{"compound": "L12 LaSn3", "space_group": "#221", "lab value": "formation enthalpy = -242.8 kJ/mol (powder, direct calorimetry)", "method": "GGA-PBE", "ΔHf [eV per atom]": -0.57}
{"compound": "Pd2GaSn", "space_group": "Pmc21", "method": "r²SCAN", "ΔHf [eV per atom]": -0.53}
{"compound": "BaHfS3", "space_group": "#194", "method": "r2SCAN+rVV10", "ΔHf [eV per atom]": -2.10}
{"compound": "CdI3Tl", "space_group": "#161", "method": "r2SCAN+rVV10", "ΔHf [eV per atom]": -0.65}
{"compound": "Cl2InTl", "space_group": "#166", "method": "r2SCAN+rVV10", "ΔHf [eV per atom]": -1.04}
{"compound": "HgAlF5", "space_group": "Immm", "method": "r²SCAN", "ΔHf [eV per atom]": -2.86}
{"compound": "Pb3Zr5", "space_group": "#193", "lab value": "formation enthalpy = -404 kJ/mol (give or take 0.032, by direct synthesis calorimetry)", "method": "r²SCAN", "ΔHf [eV per atom]": -0.38}
{"compound": "TlYI4", "space_group": "P-1", "method": "r²SCAN", "ΔHf [eV per atom]": -1.32}
{"compound": "Mo6S6Se2Sn", "space_group": "#148", "method": "r²SCAN", "ΔHf [eV per atom]": -0.68}
{"compound": "ordered Sr0.5Ca0.5S", "space_group": "#166", "method": "GGA-PBE", "ΔHf [eV per atom]": -2.16}
{"compound": "Bi3FO3S", "space_group": "#129", "method": "r2SCAN+rVV10", "ΔHf [eV per atom]": -1.45}
{"compound": "Cs2FeO4Ti", "space_group": "#82", "method": "r2SCAN+U", "ΔHf [eV per atom]": -2.29}
{"compound": "AsGeSbTe", "space_group": "#6", "method": "vdW-DF3-opt2", "ΔHf [eV per atom]": -0.02}
{"compound": "Br3CdNa", "space_group": "#148", "method": "r2SCAN+rVV10", "ΔHf [eV per atom]": -1.32}
{"compound": "O6Pb2TeZn", "space_group": "#148", "method": "HSE06", "ΔHf [eV per atom]": -1.12}
{"compound": "B2Os3Re", "space_group": "#156", "method": "r²SCAN", "ΔHf [eV per atom]": -0.20}
{"compound": "O8RbTlW2", "space_group": "#15", "method": "r2SCANh", "ΔHf [eV per atom]": -2.01}
{"compound": "1T-PdS2", "lab value": "PdS2 (Pbca): formation enthalpy = -81.2 kJ/mol, or -0.281 eV/atom (298 K)", "method": "r2SCAN+rVV10", "ΔHf [eV per atom]": -0.25}
{"compound": "C4Sc3Si", "space_group": "#71", "system": "without spin polarization", "method": "r²SCAN", "ΔHf [eV per atom]": -0.47}
{"compound": "BiPdSb", "space_group": "#198", "method": "r²SCAN", "ΔHf [eV per atom]": -0.26}
{"compound": "NiFeVO4", "space_group": "Cm", "method": "r2SCAN+U", "ΔHf [eV per atom]": -1.84}
{"compound": "Fe2Mn5S8", "space_group": "#6", "method": "r2SCAN+rVV10", "ΔHf [eV per atom]": -0.88}
{"compound": "NaAl3P2Se2", "space_group": "P-4m2", "method": "r2SCANh", "ΔHf [eV per atom]": -0.98}
{"compound": "BaBe2O7Si2", "space_group": "#42", "method": "r²SCAN", "ΔHf [eV per atom]": -3.08}
{"compound": "AsPtZr", "space_group": "#189", "system": "without spin polarization", "method": "r2SCAN+rVV10", "ΔHf [eV per atom]": -0.98}
{"compound": "Br4CsTl3", "space_group": "#166", "method": "r2SCAN+rVV10", "ΔHf [eV per atom]": -1.22}
{"compound": "HgO4Rb2Te", "space_group": "#123", "method": "r2SCAN+rVV10", "ΔHf [eV per atom]": -1.30}
{"compound": "ordered Sr0.5Ca0.5O", "space_group": "#141", "method": "r2SCAN+rVV10", "ΔHf [eV per atom]": -3.13}
{"compound": "HfSeS", "space_group": "P3m1", "method": "r2SCAN+D4", "ΔHf [eV per atom]": -1.68}
{"compound": "AsBaGeMn2", "space_group": "#107", "method": "r²SCAN", "ΔHf [eV per atom]": -0.70}
{"compound": "Ag2CaLa2", "space_group": "#127", "method": "r²SCAN", "ΔHf [eV per atom]": -0.21}
{"compound": "BeLiO4P", "space_group": "#33", "method": "r²SCAN", "ΔHf [eV per atom]": -2.69}